Simulation summary

Ba2SrRuO6 [I4/m], -0.5% biaxial strain in the (001) plane | r²SCAN (remark: not the ground state) | mean atomic volume: 15.4 A^3/atom
TiNiGe [Pnma], -1.5% biaxial strain in the (001) plane | PET-OMat-S+D3(BJ) (machine-learned potential) | mean atomic volume: 13.2 A^3/atom
MgZnO2 [P3m1], 2 + 2 superlattice | r²SCAN | mean atomic volume: 11.8 A^3/atom
cubic calcium difluoride, started as Immm | PET-OMAD-S (machine-learned potential) | mean atomic volume: 13.3 A^3/atom; vs lab value: volume = 13.50 Å³/atom (100 K, diffraction)
TiNb2Al9 [Fmmm], at 10 GPa | PBEsol | mean atomic volume: 14.6 A^3/atom
wolframite-type indium orthoniobate | LDA | mean atomic volume: 11.6 A^3/atom; vs lab value: volume = 11.96 Å³/atom (diffraction)
InAl5As3Sb3 [P3m1] | HISS | mean atomic volume: 26.6 A^3/atom
V2MoRu [Fm-3m] | optB86b-vdW | mean atomic volume: 13.7 A^3/atom
TiPtSi [F-43m] | PBEsol | mean atomic volume: 16.6 A^3/atom
Cu2ZnGeTe4 [I-4], -1% uniaxial strain along [100] | r2SCAN+D3(BJ)-ATM | mean atomic volume: 26.7 A^3/atom
BaScGeF [P4/nmm], +1% biaxial strain in the (110) plane | SevenNet-0 (machine-learned potential) | mean atomic volume: 25.4 A^3/atom
CdHgS2 [I-42d] | PBEsol+D3(BJ) | mean atomic volume: 24.8 A^3/atom
InAlS3 [Cc] | HSE06 | mean atomic volume: 24.7 A^3/atom
ordered InAs0.2Sb0.8 [I-4] | optPBE-vdW | mean atomic volume: 35.5 A^3/atom
Cu2HgSnSTe2Se [Cm] | PBEsol | mean atomic volume: 25.8 A^3/atom
ordered CsBeBr2.5Cl0.5 [Cm] | optPBE-vdW | mean atomic volume: 33.0 A^3/atom
ordered Cd0.2Hg0.6Zn0.2Se [Imm2], at 2 GPa | PBEsol | mean atomic volume: 26.4 A^3/atom
zinc telluride [I4/m] | PBEsol | mean atomic volume: 33.3 A^3/atom; vs lab value: ZnTe (F-43m): volume = 28.08 Å³/atom (diffraction)
ordered BeSn0.5Si0.5As2 [I-4], +0.8% biaxial strain in the (110) plane | HSE06 | mean atomic volume: 20.7 A^3/atom
Y3In3ZrTe8 [R-3m] | r²SCAN | mean atomic volume: 34.9 A^3/atom
Rb3LuCl6 [R-3] | HISS | mean atomic volume: 35.0 A^3/atom
MnSeF [P3m1] | LDA | mean atomic volume: 15.9 A^3/atom
Ba2Au2Sn [C2/m] | PBEsol | mean atomic volume: 29.1 A^3/atom
cubic magnesium dioxide, -3% biaxial strain in the (001) plane | r2SCAN+rVV10 | mean atomic volume: 8.9 A^3/atom